Calculated properties

* SnMoSSe3 in P3m1: PBE+D3(BJ) cell volume per atom 21.4 Å^3/atom
* SbNbSe4 in Cmmm: DFT-LDA cell volume per atom 25.6 Å^3/atom
* YGaN2 in P3m1: PET-MAD-S 1.6 (machine-learned potential) cell volume per atom 14.9 Å^3/atom
* Zr2Pt2SSe7 in P3m1: GFN1-xTB (tight binding) (remark: doubtful: it relaxed to a cell whose proportions differ from the given one's by over 8%) cell volume per atom 20.7 Å^3/atom
* kesterite-type Cu2ZnSnS4, (001) in-plane biaxial strain of +2%: GGA-PBE cell volume per atom 20.8 Å^3/atom; vs measured: unstrained Cu2ZnSnS4 (I-4): volume = 20.02 Å³/atom (293 K, diffraction)
* Cd4SeTe3 in Pmm2: DFT-LDA cell volume per atom 32.0 Å^3/atom
* Fe2Co2Ni in R3m: SevenNet-l3i5 (machine-learned potential) cell volume per atom 11.2 Å^3/atom
* Ni4AuCuSn2 in R-3m: BLYP cell volume per atom 15.2 Å^3/atom